DFT (PBEsol) gives LaAuGa (P6_3/mmc, no. 194) an E_form of -0.78 eV atom⁻¹.

DFT (PBEsol) predicts that SrSnGe (P-6m2, no. 187) has an E_form of -0.46 eV atom⁻¹.

DFT (LDA) gives HfNbSi (P3m1) an E_form of -0.18 eV atom⁻¹.

PET-MAD-S 1.6 (machine-learned potential) predicts that Na3VSe4 (I-43m) has an E_form of -1.10 eV atom⁻¹.

rev-vdW-DF2 predicts that CaSn2Sb2 (P-3m1, no. 164) (remark: doubtful: it includes the strain energy of another functional's geometry) has an E_form of -0.25 eV atom⁻¹.

DFT (PBE) gives VWSi4 (Cmmm, no. 65) (remark: doubtful: it includes the strain energy of another functional's geometry) an E_form of -0.40 eV atom⁻¹.

DFT (PBEsol) predicts that NiAgCu2 (I4/mmm, no. 139) has an E_form of 0.13 eV atom⁻¹.

DFT (r2SCAN) predicts that TaTi2C3 (P-3m1, no. 164) has an E_form of -0.99 eV atom⁻¹.

r2SCAN+rVV10 predicts that ZrCu2Zn (Fm-3m, no. 225) has an E_form of -0.25 eV atom⁻¹.

PBE+D4 predicts that RbNa3Br4 (Pm-3m, no. 221) has an E_form of -1.74 eV atom⁻¹.

In the lab, ScB2 (P6/mmm) shows a formation enthalpy of -307 kJ/mol (298 K, solute-solvent drop calorimetry). PET-MAD-S 1.6 (machine-learned potential) gives AlB2-type ScB2 an E_form of -0.93 eV atom⁻¹.

DFT (LDA) gives ZrPt2Si2 (I4/mmm, no. 139) an E_form of -0.87 eV atom⁻¹.

DFT (PBEsol) gives TiSiC2 (P3m1, no. 156) an E_form of -0.12 eV atom⁻¹.

DFT (PBEsol) gives YPS4 (I-4, no. 82) an E_form of -0.93 eV atom⁻¹.

DFT (r2SCAN) gives TaNbC2 (P4/mmm, no. 123) an E_form of -0.71 eV atom⁻¹.

PET-OMAD-S (machine-learned potential) gives VGeSi (I4mm, no. 107) an E_form of -0.35 eV atom⁻¹.

PET-OMAD-S (machine-learned potential) gives Ca2PI (R-3m) an E_form of -1.50 eV atom⁻¹.

rSCAN predicts that Mg2SiGeO6 (R3, no. 146) (remark: doubtful: it includes the strain energy of another functional's geometry) has an E_form of -2.71 eV atom⁻¹.

PET-MAD-S 1.6 (machine-learned potential) gives AgZnP (F-43m) an E_form of -0.01 eV atom⁻¹.

DFT (PBE) gives Sc2InAlN4 (R3m, no. 160) an E_form of -1.10 eV atom⁻¹.

optB88-vdW predicts that TiAlCu2 (P4mm, no. 99) has an E_form of -0.20 eV atom⁻¹.

LAK predicts that BeZn2Cu3 (P-3m1) (remark: doubtful: it includes the strain energy of another functional's geometry) has an E_form of -0.01 eV atom⁻¹.

When SiC (phase not stated) is measured, the formation enthalpy is -15 kcal/mol (298 K). PET-MAD-S 1.6+D3(BJ) (machine-learned potential) gives 2H-SiC (P63mc) (started as wurtzite) an E_form of -0.35 eV atom⁻¹.

DFT (r2SCAN) predicts that cubic antiperovskite La3AlN has an E_form of -0.92 eV atom⁻¹.

DFT (PBEsol) predicts that InAuPdGe (P3m1, no. 156) has an E_form of -0.26 eV atom⁻¹.

MACE-MPA-0 (machine-learned potential) predicts that NbZr2CN2 (I4mm) has an E_form of -1.28 eV atom⁻¹.

MACE-MPA-0 (machine-learned potential) gives SbI (P63/mmc) an E_form of 0.21 eV atom⁻¹.

PET-OMAD-S (machine-learned potential) gives Y4As3P (Pm-3m, no. 221) an E_form of -1.61 eV atom⁻¹.

DFT (PBEsol) predicts that In2PSb (R3m) has an E_form of -0.08 eV atom⁻¹.

DFT (PBEsol) gives Ba2AlTaO6 (Fm-3m, no. 225) an E_form of -3.16 eV atom⁻¹.

Experimentally, BN (phase not stated) has a formation enthalpy of -251 kJ/mol (298 K, fluorine bomb calorimetry). rev-vdW-DF2 gives BN (P6_3/mmc, no. 194) an E_form of 0.41 eV atom⁻¹.

PET-OMAD-S (machine-learned potential) predicts that Ru3Cu (P-6m2, no. 187) has an E_form of 0.13 eV atom⁻¹.